Calculated properties

IrInO4 in P21/c, N substituting for O (next to 2 In and 1 Ir), 1 in 16 by MS-PBEl => density of states within about 0.4 eV of the Fermi energy 0.497 states/eV per atom
In6AlPSb6 in P1, neutral vacant Sb site (VSb) (site 6 of 6), 28 atoms per supercell, pure elements as reference by r2SCAN+D3(BJ) => defect formation enthalpy ΔHf 2.60 eV
WRu2Pt in P4/mmm, neutral vacant Pt site (VPt), 32 atoms per supercell, pure elements as reference by PET-OMat-S (machine-learned potential) => defect formation enthalpy ΔHf 3.72 eV
La2Rh3CuGa4 in P-4m2, Pt substituting for Rh (4-fold site), 16.7% Pt by HISS => density of states within about 0.4 eV of the Fermi energy 0.554 states/eV per atom
orthorhombic TiNiSi in Pnma, neutral Si on the Ni site (SiNi), 24 atoms per supercell, pure elements as reference by LDA (remark: doubtful: it includes the strain energy of another functional's geometry) => defect formation enthalpy ΔHf 1.04 eV
H-phase Ti2AlN, Sb dopant on a Ti site (SbTi), 1/16 substitution by optB86b-vdW => density of states within about 0.4 eV of the Fermi energy 0.461 states/eV per atom
BaPdI4O12 in P1, Sn substituting for I (site 3 of 4), 25% Sn by GGA-PBEsol (remark: doubtful) => relative change in mean atomic volume -5.579 %
KTaO3 in R-3 by GGA-PBEsol => heat of formation -2.70 eV/atom; vs observed: KTaO3 (perovskite, Pm-3m): formation enthalpy -1408 kJ/mol, or -2.919 eV/atom (powder, calorimetry)
Ti2Ta4Nb in P-1, neutral Ta on the Nb site (TaNb), 35 atoms per supercell, pure elements as reference by BEEF-vdW (remark: doubtful: it includes the strain energy of another functional's geometry) => defect formation enthalpy ΔHf 0.07 eV
Ba2YCu4O8 (Y124), Li dopant on a Cu site (LiCu) (site 1 of 2), x_Li = 12.5% by AM05 => density of states within about 0.4 eV of the Fermi energy 0.339 states/eV per atom
Hf3N4 in C2/m, (001) surface, film thickness 16.2 Å by HSEsol => ionization energy 5.87 eV
K2PbSSe in P21/m, (010) surface, 10.8 Å film by r2SCAN+rVV10 => ionization energy 4.16 eV
Pd4As in P-421c, (001) surface, 8.5 Å film by r²SCAN => density of states within about 0.2 eV of the Fermi energy 0.607 states/eV per atom
Sr2Ca3Pd2 in P-1 by r2SCAN+D3(BJ)+SOC => density of states within about 0.4 eV of the Fermi energy 0.548 states/eV per atom
La2Pd4Sb3As in P-4m2, neutral vacant La site (VLa), 30-atom supercell by GGA-PBEsol => density of states within about 0.4 eV of the Fermi energy 0.456 states/eV per atom
RbTlI2 in R3m by r2SCAN+SOC => electron effective mass m* 0.46 m_e
L21 VNi2Al, Hg dopant on an Al site (Hg_{Al}), 1/8 substitution by r2SCAN+SOC => density of states within about 0.4 eV of the Fermi energy 0.905 states/eV per atom
Cs2TeO2F4 in C2/m, (010) surface, film thickness 9.4 Å by r2SCAN+D4 => electron affinity (EA) 2.44 eV
IrCoPtAl in P4mm by GGA-PBEsol => longitudinal sound velocity vl (polycrystalline) 5.104 km/s, polycrystalline shear wave velocity 2.687 km/s, Debye temperature from elastic constants 377.3 K
Mg3Cd3Zn2O8 in C2/m, neutral vacant O site (VO) (site 3 of 4), 32 atoms per supercell, pure elements as reference by SevenNet-0 (machine-learned potential) => defect formation enthalpy ΔHf 3.81 eV
GeSiO4 in P-421m, (001) surface, film thickness 16.8 Å by revTPSS => electron affinity (EA) 5.01 eV
Co6LiZnGa4 in I4/mmm by HSE => density of states within about 0.4 eV of the Fermi energy 0.284 states/eV per atom, mixing enthalpy with respect to P4/mmm Co3ZnGa2 and P4/mmm Co3LiGa2 93.62 meV per atom
K4PtP2 in R-3m, Sr dopant on a K site (SrK) (6-fold site), 1/16 substitution by r²SCAN (remark: doubtful: a missing or small moment may come from starting with too little spin, or none) => density of states within about 0.4 eV of the Fermi energy 0.639 states/eV per atom
CoPtZn2 in Fm-3m, Cu dopant on a Zn site (CuZn), 1/16 substitution by HISS (remark: doubtful) => DOS spin polarization near EF -6.81 %, total magnetic moment per cell 13.46 μB, largest single-site spin moment (m_max) 1.859 μB